Simulation summary

DFT (PBEsol) gives CaMnS$_2$ in R3m, rhombohedral (remark: not the ground state) a heat of formation of -1.09 eV atom⁻¹.
DFT (PBE) gives a sheet of TaMoS4 (+4.5% biaxial strain in its plane) a DOS within ~0.2 eV of E$_F$ of 0.396 states/eV per atom, a strain energy per atom of 55.03 meV per atom and an avg. in-plane σ$_{2D}$ (tension > 0) of 5.871 N/m.
GW (G0W0@PBE) predicts that Ga4Al2P5As in Cm (+1% biaxial strain in the (001) plane) has a computed min. direct gap of 2.061 eV.
DFT (r2SCAN) predicts that cubic RbMnF$_3$ (+2% uniaxial deformation along [110]) has a net magnetic moment μ of 0.00 Bohr magnetons per atom.
WC gives Hf2CGe in Imm2 (on the lattice of Hf2CSi) a DOS within ~0.2 eV of E$_F$ of 0.656 states/eV per atom and an avg. Fermi velocity v$_F$ of 3.547 10⁵ m/s.
DFT (PBE) gives TaNbO5 in Pm (+2% biaxial strain in the (001) plane) (remark: doubtful) a directionally averaged hole effective mass (harmonic mean) of 2.165 m_0.
DFT (PBE) gives Cd$_3$SeTe$_2$ in P3m1, trigonal (-0.5% uniaxial deformation along [1-100]) an average lateral strain of 0.166 %.
DFT (PBEsol) gives 2H-LiNbS$_2$ in P6$_3$/mmc, hexagonal (remark: without LO-TO splitting) a highest Γ-point phonon frequency of 469 cm^-1.
r²SCAN+rVV10 predicts that MgZnSn$_2$O$_6$ in R3, rhombohedral has a lowest ω$_{opt}$(Γ) (< 0 if imaginary) of 133.0 cm^-1.
DFT (PBE) predicts that YVCoAu in Amm2 (at 2.5 GPa) has a lattice constant a of 4.397 angstrom, a b-axis length of 3.219 angstrom, a cell parameter along the c axis of 10.54 angstrom, a ρ$_{calc}$ of 8.809 g/cm³, an average nearest-neighbor distance ⟨d$_{NN}$⟩ of 2.481 angstrom and a distance from vanadium to the closest atom in its first coordination shell of 2.259 angstrom.
DFT (PBE) predicts that CaTi$_4$S$_8$ in R-3m, rhombohedral (-1% uniaxial deformation along [11-20]) has a DOS within ~0.4 eV of E$_F$ of 0.456 states/eV per atom, a strain energy per atom of 0.845 meV per atom and a uniaxial stress (tension positive) of -1.177 GPa.
DFT (PBE) gives ordered Sn$_{0.3}$Ge$_{0.3}$Si$_{0.4}$ in Imm2, orthorhombic (+0.75% uniaxial deformation along [010]) (remark: doubtful) a DOS within ~0.2 eV of E$_F$ of 0.098 states/eV per atom.
rSCAN predicts that RuNiGe$_2$ in P2$_1$/m, monoclinic (+1.2% (001) biaxial strain) has a V/N of 14.3 Å3/atom.
DFT (PBEsol) gives YSc$_2$N$_3$ in C2/m, monoclinic (remark: doubtful: it includes the strain energy of another functional's geometry) a heat of formation of -1.97 eV atom⁻¹.
DFT (PBEsol) predicts that ordered InTe$_{0.5}$S$_{0.5}$ in Fmmm, orthorhombic has a heat of formation of -0.31 eV atom⁻¹.
DFT (PBEsol) predicts that an atomically thin sheet of ordered VSe$_{1.5}$Te$_{0.5}$ (biaxial strain ε$_∥$ = -1.2%) has a computed band-gap energy of 0.00 eV.
DFT (PBE) gives ScAlO$_3$ in Cm, monoclinic (+1% (100) biaxial strain) a strain energy per atom of 1.355 meV per atom and an average in-plane stress (tensile positive) of 2.068 GPa.
DFT (PBEsol) gives a sheet of W3MoS8 (+2% uniaxial strain in its plane, at right angles to a shortest lattice vector) an average nearest-neighbor distance ⟨d$_{NN}$⟩ of 2.397 angstrom, a z$_{max}$ − z$_{min}$ of the atomic positions of 3.114 angstrom, a distance from molybdenum to the closest atom in its first coordination shell of 2.397 angstrom, a longest Mo–X distance (X = first-shell neighbor) of 2.415 angstrom and a transverse in-plane strain ε$_{trans}$ of -0.396 %.
HSE06@PBE predicts that an atomically thin sheet of ZrSnS$_4$ (uniaxial strain of +2.4% in the sheet plane, transverse to the shortest primitive vector) has a computed min. direct gap of 1.782 eV.
HSE03 predicts that MnTe$_2$ in Pa-3, cubic (remark: doubtful: the k-mesh, or the interpolation on it, may be too coarse) has a net magnetic moment μ of 0.34 Bohr magnetons per atom.
DFT (PBE) predicts that ordered Mg$_{0.5}$Zn$_{0.5}$Se in P-4m2, tetragonal (+0.5% (100) biaxial strain) has a directionally averaged hole effective mass (harmonic mean) of 0.352 m_0, a strain energy per atom of 0.326 meV per atom and an average in-plane stress (tensile positive) of 0.465 GPa.
PET-OMat-S (machine-learned potential) gives an atomically thin sheet of GaS (uniaxial strain of +1.6% in the sheet plane, transverse to the shortest primitive vector) a lowest ω$_{opt}$(Γ) (< 0 if imaginary) of 69.30 cm^-1.
As measured, HfGeO4 (I41/a) at ambient pressure has a volume of 10.34 Å³/atom (diffraction). r²SCAN+rVV10 gives HfGeO$_4$ in I-4m2, tetragonal (under an applied pressure of 6 GPa) a V/N of 11.8 Å3/atom.
Experiment gives LaN (Fm-3m) a formation enthalpy of -72 kcal/mol, or -1.56 eV/atom (NaCl type). PET-OMAD-S (machine-learned potential) predicts that NaCl-type LaN has a heat of formation of -1.15 eV atom⁻¹.
optB86b-vdW predicts that GeSi2 in C2/m (+1.2% uniaxial strain along [100]) has a V/N of 21.5 Å3/atom.
DFT (PBE) predicts that MgSiN$_2$ in R3m, rhombohedral (-3% (0001) biaxial strain) has a CBM effective mass of 0.41 m_0.
DFT (PBE) gives TaW$_4$ in C2/m, monoclinic (+2.4% biaxial strain parallel to (001), zero out-of-plane strain) a DOS within ~0.2 eV of E$_F$ of 0.386 states/eV per atom, a strain energy per atom of 35.66 meV per atom and an average in-plane stress (tensile positive) of 13.71 GPa.
DFT (PBE) predicts that HgCdC$_2$O$_6$ in R-3, rhombohedral (+4.5% (0001) biaxial strain) has a lattice strain Δd/d$_0$ of the (0001) planes of -6.311 %.
PET-OMat-S (machine-learned potential) predicts that rock-salt LaTe in Fm-3m, cubic (remark: without LO-TO splitting) has a highest Γ-point phonon frequency of 146 cm^-1.
DFT (PBE) gives LuCoMnO$_4$ in R3m, rhombohedral a net magnetic moment μ of 0.98 Bohr magnetons per atom.
DFT (LDA) predicts that Al$_3$NPAs in P3m1, trigonal (keeping the Ga$_3$NPAs lattice) has an average nearest-neighbor distance ⟨d$_{NN}$⟩ of 2.152 angstrom and a first-shell ⟨d⟩ at the Al site of 2.239 angstrom.
DFT (PBE) predicts that Ru5Rh in Pmm2 has a DOS within ~0.4 eV of E$_F$ of 0.920 states/eV per atom.